Computed values

When RuCoIrTiSi8 (Pmm2, no. 25) (on the lattice of RuCoIrNiSi8) is calculated with GGA-PBEsol, the density of states within about 0.4 eV of the Fermi level is 0.399 states/eV per atom.
We ran PET-OMat-S (machine-learned potential) on MnFeAlAs (P2_1, no. 4) (+1% uniaxial strain along [100]) and found that its volume is 13 Å³/atom.
When YPt2InP (P4/nmm, no. 129) (at 5 GPa) is calculated with PET-OMAD-S (machine-learned potential), the volume is 18 Å³/atom.
When TlMnVF6 (P321) is calculated with r2SCAN meta-GGA, the net moment is 0.8 μB/atom.
We ran GGA-PBE on MoSiC2 (P3m1, no. 156) (+2.4% biaxial strain in the (0001) plane, other dimensions held) and found that its lowest optical phonon at the zone centre (negative if imaginary) is 163.9 cm⁻¹.
We ran HSE06@PBE on α-quartz SiO2 (-1% uniaxial strain along [11-20]) and found that its calculated smallest direct gap is 7.978 eV. Measurements on unstrained SiO2 (P42/mnm) find an optical gap of 8.75 eV (single crystal, 290 K, optical absorption threshold).
We ran GGA-PBEsol on BaTiO2S (P4/mmm, no. 123) (at 2.5 GPa) and found that its calculated band gap is 0.5 eV.
We ran HSE06@PBE on LiHS (Pmc2_1, no. 26) and found that its calculated band gap is 4.6 eV.
We ran GGA-PBE on wurtzite AlP (P63mc) (on the lattice of GaP) and found that its hole mass (harmonic mean over directions) is 0.434 m_e.
When BiSbS3 (C2/m, no. 12) is calculated with PBE+D3(BJ), the density is 5.759 g/cm³, the mean distance to the nearest neighbour is 2.710 Å, the lattice constant a is 18.36 Å, the lattice constant b is 3.946 Å, the lattice constant c is 6.850 Å and the β of the conventional cell is 97.08 °.
When BaCaAsI (Pmm2, no. 25) (on the lattice of BaCaPI) is calculated with GGA-PBE, the mean electron mass is 0.32 m_e.
We ran r2SCAN meta-GGA on Ga6AsSb5 (Cm, no. 8) (+1% biaxial strain in the (001) plane, other dimensions held) (remark: doubtful: the gap is so narrow that the bands may be crossed or inverted) and found that its calculated smallest direct gap is 0.031 eV.
When YSc2InN4 (I-4m2, no. 119) is calculated with GGA-PBE, the volume is 13 Å³/atom.
We ran GGA-PBEsol on WTeO6 (P4mm, no. 99) and found that its energy of formation is -1.5 eV/atom.
We ran GGA-PBE on Ni6GeSi2 (P31m) (on the lattice of Pd6GeSi2) (remark: doubtful) and found that its density of states within about 0.2 eV of the Fermi level is 0.368 states/eV per atom.
We ran PBE+D3(BJ) on HgCdZnTe3 (P3m1, no. 156) and found that its energy of formation is -0.3 eV/atom.
We ran GGA-PBE on CoPdNi (P3m1, no. 156) (-2% biaxial strain in the (11-20) plane) and found that its lattice constant a is 2.605 Å, its lattice constant c is 6.170 Å, its density is 10.07 g/cm³, its mean distance to the nearest neighbour is 2.473 Å, its shortest distance from Ni to its first shell of neighbours is 2.408 Å and its longest distance from Ni to its first shell of neighbours is 2.679 Å.
When TiSiO4 (P2, no. 3) (-1.5% biaxial strain in the (001) plane, other dimensions held) is calculated with GGA-PBEsol (remark: doubtful), the hole mass (harmonic mean over directions) is 2.335 m_e.
We ran DFT-LDA on Pb2FeCoO6 (Fm-3m, no. 225) (at 4 GPa) and found that its lattice constant a is 7.459 Å, its density is 10.01 g/cm³, its mean distance to the nearest neighbour is 2.019 Å, its shortest distance from O to its first shell of neighbours is 1.864 Å, its longest distance from O to its first shell of neighbours is 1.866 Å and its change in volume is -1.986 %.
When SnO2 (P3_221, no. 154) is calculated with revPBE, the calculated smallest direct gap is 1.969 eV. Experimentally, SnO2 (rutile, P42/mnm) has a band gap of 3.7 eV.
We ran GGA-PBEsol on ordered Ga0.75In0.125Al0.125N (P-42m, no. 111) (+1% biaxial strain in the (001) plane, other dimensions held) and found that its calculated smallest direct gap is 1.437 eV.
We ran r2SCAN+D3(BJ) on Mo3ReS8 (Pmm2, no. 25) (+1.6% biaxial strain in the (010) plane) and found that its longest distance from Re to its first shell of neighbours is 2.399 Å and its strain normal to the (010) plane is -0.768 %.
We ran GGA-PBEsol on NiO (P42/mnm) and found that its volume is 11 Å³/atom. Experimentally, NiO (Fm-3m) has a volume of 9.08 Å³/atom (diffraction).
When KTaO3 (Pm-3m, no. 221) (at 4 GPa) is calculated with GGA-PBE, the calculated band gap is 2.2 eV. In experiments on KTaO3 (cubic perovskite, Pm-3m) at ambient pressure, the band gap is 3.62 eV (286 K, second of two analyses of same data, Faraday effect).
When ordered In0.5Al0.5Sb (P-4m2, no. 115) is calculated with RPBE, the volume is 34 Å³/atom.
We ran GGA-PBEsol on TaNb2N3 (P-6m2, no. 187) (+2% uniaxial strain along [11-20], other dimensions held) and found that its density of states within about 0.2 eV of the Fermi level is 0.091 states/eV per atom, its energy relative to the unstrained cell is 7.615 meV/atom and its uniaxial stress, positive in tension is 11.64 GPa.
We ran r2SCAN meta-GGA on L12 Ni3Ge (Pm-3m, no. 221) (remark: doubtful) and found that its density of states within about 0.2 eV of the Fermi level is 0.509 states/eV per atom.
When ordered Sn0.5Si1.5Ge3Pb (P31m, no. 157) (-2.4% biaxial strain in the (0001) plane, other dimensions held) is calculated with PET-OMat-S (machine-learned potential), the energy relative to the unstrained cell is 11.50 meV/atom and the mean in-plane stress, positive in tension is -3.015 GPa.
When ordered Na0.25Li0.75H (Pmmm, no. 47) (+0.75% biaxial strain in the (100) plane) is calculated with GGA-PBE, the hole mass (harmonic mean over directions) is 0.673 m_e, the energy relative to the unstrained cell is 0.154 meV/atom and the mean in-plane stress, positive in tension is 0.637 GPa.
We ran r2SCAN meta-GGA on YScIn2N4 (Cm) (-2% biaxial strain in the (100) plane) and found that its calculated smallest direct gap is 1.841 eV.
When alpha-PbO is calculated with GGA-PBEsol, the hole mass (harmonic mean over directions) is 2.887 m_e.
We ran MACE-MPA-0 (machine-learned potential) on luzonite-type In0.75Ga0.25As (P-43m, no. 215) (remark: without LO-TO splitting) and found that its top optical phonon is 221 cm-1.